Simulation summary

With vdW-DF3-opt1, we obtain for Ba1 O4 Sr1 Tl4 [P2/m] (remark: doubtful) a direction-averaged hole mass mh (harmonic mean) of 0.619 m_e.

With rVV10+SOC, we obtain for a (1 1 0)-oriented surface of Al1 Au1 Ti1 [I4mm] (6.2 Å thick layer) a work function Φ of 4.46 eV.

With DFT-PBEsol, we obtain for spinel CdIn2O4 [Fd-3m] a cell volume per atom of 13.9 Å3/atom. As measured, it has a volume of 13.75 Å³/atom (diffraction).

With r²SCAN+rVV10, we obtain for Cu substituting for Fe (site 2 of 6) in MnFe9CoPt [P4mm] (1 in 18) (remark: doubtful: it includes the strain energy of another functional's geometry) a ΔE_sub of 0.60 eV.

With TM, we obtain for a neutral Hf-on-Cd antisite (site 3 of 3) in Cd3 Ga2 Hf1 O8 [Cm] (28-atom supercell, elemental reference states) (remark: doubtful: it includes the strain energy of another functional's geometry) a ΔEf of -4.47 eV.

Calculations on Ca6 F1 O5 [C2/m] with AM05 yield a D(E) averaged from about 0.4 eV below to about 0.4 eV above EF of 0.183 states/eV per atom.

With DFT-r2SCAN, we obtain for a neutral vacancy on the Ge sublattice in Au4 Ge1 Zn1 [Fddd] (36-atom supercell, elemental reference states) (remark: doubtful: it includes the strain energy of another functional's geometry) a ΔEf of 0.03 eV.

Calculations on a neutral Se-on-Mg antisite in MgSe2 [Pnnm] (24-atom cell, Se-rich) with PET-OMat-S (machine-learned potential) yield a ΔEf of 1.54 eV.

With DFT-r2SCAN, we obtain for As substituting for P (site 2 of 3) in La2Pd3AuP4 [C222] (1 in 12) a D(E) averaged from about 0.4 eV below to about 0.4 eV above EF of 0.333 states/eV per atom.

Calculations on the (100) surface of ScNi2Ge2 [I4/mmm] (7.7 Å film) with r²SCAN+rVV10 yield a D(E) averaged from about 0.2 eV below to about 0.2 eV above EF of 0.704 states/eV per atom.

Calculations on InAl3P4 [Cm] with DFT-HSE06 yield a unit-cell parameter a of 14.61 Å, a b of 3.937 Å, a lattice parameter c of 6.819 Å, a mass per unit volume of 3.057 g/cm3, a mean nearest-neighbor separation of 2.388 Å and a β angle of the conventional unit cell of 117.7 °.

Calculations on a neutral vacancy on the O sublattice (next to 1 Nb and 1 W) in Ir1 Nb1 O9 W1 [P3] (36-atom supercell) with r²SCAN+rVV10 yield a D(E) averaged from about 0.4 eV below to about 0.4 eV above EF of 0.339 states/eV per atom.

Calculations on a (0 0 1)-oriented surface of Ca1 Pd2 Sn1 [Pmmn] (10.6 Å thick layer) with DFT-PBEsol yield a D(E) averaged from about 0.2 eV below to about 0.2 eV above EF of 0.393 states/eV per atom.

With mBEEF, we obtain for Cd substituting for Ga in Sc3NiGa2Al3 [P31m] (1 in 6) a D(E) averaged from about 0.4 eV below to about 0.4 eV above EF of 0.343 states/eV per atom.

Calculations on a nanosheet of Al1 Mn1 Te4 [P2/m] (2-layer-thick film) with rev-vdW-DF2+SOC (remark: doubtful) yield a D(E) averaged from about 0.2 eV below to about 0.2 eV above EF of 0.454 states/eV per atom.

Calculations on a (1 0 0)-oriented surface of Cu2 Si1 Te3 [Imm2] (8.4 Å thick layer) with vdW-DF3-opt1 (remark: doubtful: it includes the strain energy of another functional's geometry) yield an E_surf of 0.43 J/m^2.

Calculations on a nanosheet of Ge1 In1 Te1 [R-3m] (2-layer-thick film) with r²SCAN+D3(BJ) yield a conduction band minimum below the vacuum level of 4.96 eV.

Calculations on N2 W1 Zn1 [P6_3/mmc] with DFT-PBEsol (remark: doubtful: the gap is so narrow that the bands may be inverted) yield an electron effective mass of 0.44 m_e.

With r²SCAN+D3(BJ), we obtain for Sb substituting for S (site 4 of 6) in Hf1 S3 Se1 Sn1 [P3m1] (1 out of 18) a unit-cell parameter a of 3.689 Å, a lattice parameter c of 24.51 Å, a ⟨dNN⟩ (dopant site, 3-fold coordination) of 2.896 Å and a lattice volume change on a per-atom basis of 1.927 %.

With DFT-r2SCAN, we obtain for a neutral Cu vacancy (next to 8 Cu and 4 Ni) in NiCu4 [I4/mmm] (25-atom cell, Ni-rich) a ΔEf of 1.45 eV.

With DFT-PBEsol, we obtain for Cs3KAu4 [Im-3m] a modulus of rigidity (Hill average) of 8.46 GPa, an E_VRH of 21.50 GPa, a highest Γ-point phonon frequency of the simulation cell of 84.41 1/cm, an enthalpy of mixing ΔH_mix from the Pm-3m end members CsAu and KAu of 14.77 meV atom⁻¹, a νH of 0.270 and a polycrystalline longitudinal sound velocity of 1.915 km/s.

Calculations on a neutral Cu-on-vanadium antisite in Al2 Cu5 V1 [Pmmm] (32-atom supercell, elemental reference states) with DFT (LDA) (remark: doubtful: it includes the strain energy of another functional's geometry) yield a ΔEf of -0.14 eV.

Calculations on a (1 1 0)-oriented surface of Ga1 Mn1 Ni1 Rh1 [F-43m] (4.2 Å thick layer) with MACE-MPA-0 (machine-learned potential) yield an E_surf of 1.44 J/m^2.

With PBEsol+DMFT, we obtain for Sn substituting for Ga in B1 Fe6 Ga2 [P31m] (1 out of 6) a long-time d-shell moment in the paramagnet (maximum over sites) of 1.896 Bohr magnetons and a maximum equal-time d-shell moment of 2.372 Bohr magnetons.